Calculated properties

| Compound | Symmetry | measured | Functional | Remark | Formation energy [eV/atom] |
|---|---|---|---|---|---|
| As1 In5 P1 Sb3 | R3m | - | PET-OMat-S (machine-learned potential) | - | -0.1 |
| Ga4N3As | Pmm2 | - | DFT-LDA | - | -0.5 |
| Cu4 Ti3 | I4/mmm | formation enthalpy -68 kJ/mol (calorimetry) | DFT (r2SCAN) | - | -0.1 |
| Lu2 Nb1 O8 P1 | P-42m | - | mBEEF | - | -3.3 |
| Al5 Ir1 Ti1 | P4/mmm | - | PET-OMat-S (machine-learned potential) | - | -0.6 |
| Hf1 Mo1 Rh1 Zr1 | P4mm | - | hybrid DFT (HSE06) | - | -0.5 |
| KIrS2 | P-3m1 | - | PET-MAD-S 1.6 (machine-learned potential) | - | -0.9 |
| Cu1 Zn6 | Fm-3m | - | hybrid DFT (HSE06) | doubtful: it includes the strain energy of another functional's geometry | 0.1 |
| ordered Al0.75In0.25Se2 | Cm | - | PBEsol+D3(BJ) | doubtful: it includes the strain energy of another functional's geometry | -0.6 |
| Ba1 Cd1 Sn2 Te4 | P2/m | - | mBEEF | - | -0.6 |
| NbWRuC3 | Cm | - | DFT (r2SCAN) | - | -0.1 |
| KLaBaF6 | P3 | - | PET-MAD-S 1.6 (machine-learned potential) | doubtful | -4.1 |
| N3 Nb1 Ti1 Zr1 | P-3m1 | - | MS-PBEl | - | -1.4 |
| As3 P1 | P-1 | - | HSE06+D3(BJ) | doubtful: it includes the strain energy of another functional's geometry | 0.1 |
| Ca1 Ga2 Ni2 Sc1 | P-3m1 | - | N12 | - | -0.5 |
| B1 In1 N2 | P-4m2 | - | PET-MAD-S 1.6+D3(BJ) (machine-learned potential) | - | -0.1 |
| Hg1 In4 Sb4 Se1 | R3m | - | hybrid DFT (HSE06) | - | -0.3 |
| HfIrCuIn | F-43m | - | hybrid DFT (HSE06) | - | -0.5 |
| As2 C2 Nb3 Ta1 | P3m1 | - | DFT (PBEsol) | - | -0.7 |
| ordered Zr0.75Hf0.25Zn | P4/mmm | - | r2SCAN+SOC | - | -0.3 |
| C1 Ga1 Sc2 Ti1 | P4/mmm | - | hybrid DFT (HSE06) | - | -0.7 |
| Ge1 Mg4 O8 Zn2 | I4/mmm | - | DFT (PBEsol) | - | -2.2 |
| Bi2AsPSe8 | P1 | - | rVV10 | - | -0.1 |
| Au1 Br2 Cl1 Na4 | P2/m | - | PET-OMAD-S (machine-learned potential) | - | -1.2 |